First-principles data

PET-OMat-S (machine-learned potential) run on selenium (Se) (Pmma), (010) plane strained biaxially by +0.75% (remark: doubtful: it relaxed to a cell whose proportions differ from the given one's by over 8%) finished: V/N = 26.1 Å³ per atom; vs experiment: unstrained Se (P21/c): volume 30.28 Å³/atom (diffraction)
PET-OMat-S (machine-learned potential) run on GeSiSb2O (Cc), +2% strain applied along the [001] axis finished: V/N = 26.1 Å³ per atom
GGA-PBE run on B3 aluminum antimonide finished: V/N = 30.3 Å³ per atom; vs experiment: volume 28.86 Å³/atom (diffraction)
PET-OMat-S (machine-learned potential) run on NiAs-type titanium arsenide, initial structure: NiAs type finished: V/N = 17.8 Å³ per atom
LDA run on CuSnO2 (P4mm) finished: V/N = 14.6 Å³ per atom
MACE-MPA-0 (machine-learned potential) run on SnPbO3 (Pm-3m) finished: V/N = 15.5 Å³ per atom; vs experiment: SnPbO3 (Fd-3m): volume 15.39 Å³/atom (diffraction)
GGA-PBEsol run on MoRu2Ir2Al4 (P3m1) finished: V/N = 16.7 Å³ per atom
optB88-vdW run on RuO2 (P42/mnm), -1% uniaxial strain along [001] finished: V/N = 10.7 Å³ per atom; vs experiment: unstrained RuO2 (P42/mnm): volume 10.46 Å³/atom (diffraction)
PET-OMat-S (machine-learned potential) run on Nb4AlC3 MAX phase, -0.75% strain applied along the [1-100] axis finished: V/N = 13.1 Å³ per atom
GGA-PBEsol run on Cu2ZnSnS4 (I-4), +1% biaxial strain in the (001) plane finished: V/N = 19.6 Å³ per atom; vs experiment: unstrained Cu2ZnSnS4 (I-4): volume 20.02 Å³/atom (293 K, diffraction)
r²SCAN run on ordered Mg0.2Zn0.8O (C2/m), (001) plane strained biaxially by -1% finished: V/N = 9.5 Å³ per atom
GGA-PBEsol run on MoW2O9 (Cmmm), -1.5% strain applied along the [001] axis finished: V/N = 14.7 Å³ per atom
PET-OMAD-S (machine-learned potential) run on A15 Mo3Ga (Pm-3n), pressure: 1.5 GPa finished: V/N = 14.7 Å³ per atom; vs experiment: Mo3Ga (Pm-3n) at ambient pressure: volume 15.05 Å³/atom (45 K, diffraction)
rVV10 run on rock-salt ZrC (Fm-3m) finished: V/N = 13.3 Å³ per atom; vs experiment: volume 12.98 Å³/atom (298 K, diffraction)
PET-OMAD-S (machine-learned potential) run on La2Sc2Si3 (P-6m2) finished: V/N = 28.0 Å³ per atom
GGA-PBE run on NdFe2Co2Ge2 (Pnnm) finished: V/N = 15.1 Å³ per atom